Computed values

[r2SCAN meta-GGA] Pd₇In₃ [C2/m], neutral Pd_{In} defect (next to 12 Pd), 30-atom cell: average DOS within approximately ±0.4 eV of the Fermi level = 0.435 states/eV per atom
[HISS] HfAg₃S₄ [P4̄3m], Sc_{Hf} defect, 1 in 4: average DOS within approximately ±0.4 eV of the Fermi level = 0.630 states/eV per atom
[HSE06 hybrid DFT] Sr₂Cu₄GeAs₃ [P4̄m2]: average DOS within approximately ±0.4 eV of the Fermi level = 0.249 states/eV per atom
[HSE06+D3(BJ)] NbMo2ReS8 [Pmm2], neutral Mo vacancy (site 1 of 2), 24-atom cell: average DOS within approximately ±0.4 eV of the Fermi level = 0.439 states/eV per atom
[optB88-vdW] Sr2PtZn3Ga4 [P-4m2], neutral Ga vacancy (site 3 of 3), 30-atom cell: average DOS within approximately ±0.4 eV of the Fermi level = 0.441 states/eV per atom
[HSE06 hybrid DFT] V₂GaC [P6₃/mmc], Ag_{Ga} defect, 1 in 8: average DOS within approximately ±0.4 eV of the Fermi level = 0.393 states/eV per atom
[SOGGA] Heusler VRu₂Ga, neutral Ga_{V} defect, 32-atom cell: average DOS within approximately ±0.4 eV of the Fermi level = 0.422 states/eV per atom
[HSEsol] Ba2Al4Si3Ge [C222], As substituting for Si (5-fold site), 1 in 9: average DOS within approximately ±0.4 eV of the Fermi level = 0.296 states/eV per atom
[MVS] YAg₅Al₇ [C2], Ga_{Al} defect (next to 6 Ag, 7 Al and 1 Y), 1 in 14: average DOS within approximately ±0.4 eV of the Fermi level = 0.231 states/eV per atom
[rev-vdW-DF2] Ba₄BiTeO [P2₁/m], neutral V_{Ba} defect (14-fold site), 28-atom cell: average DOS within approximately ±0.4 eV of the Fermi level = 0.515 states/eV per atom
[r2SCAN meta-GGA] Pt₁₆BiSb [C2/m]: average DOS within approximately ±0.4 eV of the Fermi level = 0.956 states/eV per atom, alloy formation enthalpy from the I4/mmm parent compounds Pt₈Sb and Pt₈Bi = 1.013 meV/atom
[HSE06 hybrid DFT] YSc₂O₄ [Cmcm], neutral Oᵢ defect, 42-atom cell: average DOS within approximately ±0.4 eV of the Fermi level = 0.095 states/eV per atom
[TM] L21 NbCo₂Al: average DOS within approximately ±0.4 eV of the Fermi level = 0.285 states/eV per atom, spin polarisation near the Fermi level = 90.10 %, highest spin moment of any atom = 1.067 μ_B [lab value: ordered moment 0.67 μB (for Co)]
[HSEsol] Mg₁₄AgIn [P4/mmm]: average DOS within approximately ±0.4 eV of the Fermi level = 0.371 states/eV per atom
[r²SCAN+D3(BJ)-ATM] Cs₂TaClBr₅ [I4mm], S_{Cl} defect, 1 in 4: average DOS within approximately ±0.4 eV of the Fermi level = 0.671 states/eV per atom
[DFT (PBEsol)] Pd₅SnSi [P4/mmm], Zn_{Si} defect, 1 in 4: average DOS within approximately ±0.4 eV of the Fermi level = 0.287 states/eV per atom
[r²SCAN+D3(BJ)] SnPt3Se8 [P-3m1]: average DOS within approximately ±0.4 eV of the Fermi level = 0.133 states/eV per atom
[revTPSS] Mo₃PtS₄Te₄ [R3m]: average DOS within approximately ±0.4 eV of the Fermi level = 0.353 states/eV per atom
[DFT-LDA] Li₃BaTa₄O₁₂ [Im3̄], neutral V_{Li} defect, 40-atom cell (remark: doubtful: the average over energy may be far from the value at the Fermi level itself, and can even change the other way): average DOS within approximately ±0.4 eV of the Fermi level = 0.105 states/eV per atom
[DFT-LDA] YCu₇O₁₂ [Im3̄], neutral V_{O} defect, 40-atom cell: average DOS within approximately ±0.4 eV of the Fermi level = 0.448 states/eV per atom
[r²SCAN+SOC] Mn5Si3-type Y₅Si₃, Pd_{Si} defect, 1 in 12: average DOS within approximately ±0.4 eV of the Fermi level = 0.633 states/eV per atom
[r²SCAN+D3(BJ)] 6R-tantalum disulfide, F_{S} defect (site 4 of 4), 1 in 16: average DOS within approximately ±0.4 eV of the Fermi level = 0.510 states/eV per atom
[HSE06 hybrid DFT] PdAu [C2/m], Zn substituting for Au, 1 in 18: average DOS within approximately ±0.4 eV of the Fermi level = 0.404 states/eV per atom
[DFT (PBEsol)] Ca₄Ag₃Bi₈ [P4̄m2], neutral V_{Bi} defect (site 2 of 4), 30-atom cell: average DOS within approximately ±0.4 eV of the Fermi level = 0.471 states/eV per atom
[r²SCAN-L] RuNi [P3m1], Cu_{Ni} defect (site 3 of 4), 6.25% Cu: average DOS within approximately ±0.4 eV of the Fermi level = 1.317 states/eV per atom
[DFT (PBEsol)] Ca₂RhGeSn [C2/m]: average DOS within approximately ±0.4 eV of the Fermi level = 0.467 states/eV per atom
[HSE06 hybrid DFT] ScFe₂Al₄ [I4/mmm], neutral Sc_{Al} defect, 28-atom cell: average DOS within approximately ±0.4 eV of the Fermi level = 0.357 states/eV per atom, spin polarisation near the Fermi level = -11.07 %, total spin moment per cell = 17.28 μ_B, highest spin moment of any atom = 2.776 μ_B
[DFT (PBEsol)] W₂CoPt [I4/mmm], neutral W_{Pt} defect, 36-atom cell: average DOS within approximately ±0.4 eV of the Fermi level = 0.730 states/eV per atom
[r²SCAN+SOC] NbS [P-3m1], Cd substituting for Nb, 1 in 18: average DOS within approximately ±0.4 eV of the Fermi level = 0.551 states/eV per atom
[r2SCAN meta-GGA] Ti₆O₇ [C2/m], N_{O} defect (site 3 of 4), 1 in 14: average DOS within approximately ±0.4 eV of the Fermi level = 0.407 states/eV per atom
[HSE06 hybrid DFT] MgAgSe₂O₆ [C2/m]: average DOS within approximately ±0.4 eV of the Fermi level = 0.173 states/eV per atom
[DFT (PBEsol)] ordered Hf₀.₅Zr₀.₅NbN₂ [P3m1], W_{Nb} defect (site 1 of 2), 1 in 8: average DOS within approximately ±0.4 eV of the Fermi level = 0.276 states/eV per atom